## Mg3Sc (P63/mmc)
hybrid DFT (HSE06) results
N(E) within ~0.2 eV of E_F: 0.810 states/eV per atom

## OsP4 (#20)
HISS+SOC results
calculated direct gap E_g,dir: 1.953 eV
experiment: OsP4 (h, triclinic, P-1): band gap 0.6 eV (powder, 450 to 500 K, thermal gap, twice the resistivity activation energy, resistivity vs temperature)

## KLaSn2O6 (#44)
BEEF-vdW results
cell volume per atom: 14.0 A^3/atom

## NbRh3Al2 (#123)
LAK results
remark: doubtful: it includes the strain energy of another functional's geometry
ΔE_f: -0.91 eV/atom

## InAlTeS2 (#8)
rVV10 results
remark: doubtful: the gap is so narrow that the bands may be inverted
effective mass of electrons: 0.14 m_0

## rock-salt InN
hybrid DFT (HSE06) results
theoretical density: 8.573 g/cc
mean nearest-neighbour distance: 2.319 Å
lattice parameter a: 4.639 Å
average In-site bond length (6 nearest neighbors): 2.319 Å
experiment: InN (wurtzite, P63mc): density 6810 kg/m³ (300 K)

## Cs2TeI6 (Fm-3m)
DFT (PBEsol) results
remark: without LO-TO splitting
top zone-centre optical mode: 161 cm⁻¹

## ZrGe2 (#70)
hybrid DFT (HSE06) results
cell volume per atom: 17.9 A^3/atom
experiment: ZrGe2 (Cmcm): volume 17.78 Å³/atom (diffraction)

## ScGaAl2N4 (#65), +2.4% uniaxial strain along [100]
hybrid DFT (HSE06) results
calculated direct gap E_g,dir: 3.420 eV

## InAl2P2As (#44)
DFT (LDA) results
cell volume per atom: 22.1 A^3/atom

## BaAg2GeSSe3 (#1), -2% uniaxial strain along [100]
PET-OMat-S (machine-learned potential) results
softest optical mode frequency at q = 0 (negative if unstable): 34.41 cm⁻¹

## VAg4 (Fmmm)
DFT (r2SCAN) results
remark: doubtful: a missing or small moment may come from starting with too little spin, or none
N(E) within ~0.4 eV of E_F: 0.704 states/eV per atom
highest phonon frequency at q = 0 for the cell used in the calculation: 221.3 cm⁻¹

## CaPdCuZn (#160)
r2SCAN+SOC results
N(E) within ~0.2 eV of E_F: 0.394 states/eV per atom
average v_F: 7.962 10⁵ m/s

## TiSnO4 (#141)
hybrid DFT (HSE06) results
cell volume per atom: 12.0 A^3/atom

## chalcopyrite-type ZnSiP2, at 2.5 GPa
DFT (r2SCAN) results
softest optical mode frequency at q = 0 (negative if unstable): 107.5 cm⁻¹
direction-averaged optical dielectric constant: 9.473
long-wavelength refractive index n_∞ averaged over polarisation directions: 3.078
experiment: ZnSiP2 (I-42d) at ambient pressure: electronic permittivity 9.26 (in the basal plane, 300 K, infrared reflectivity), refractive index 3.06 (at 900 nm, in the basal plane, 300 K)

## Cs2AuAs (Cmcm), -0.75% biaxial strain in the (001) plane
DFT (r2SCAN) results
longest Au–X distance (X = first-shell neighbor): 2.500 Å
ε_zz (z normal to the (001) plane): 0.821 %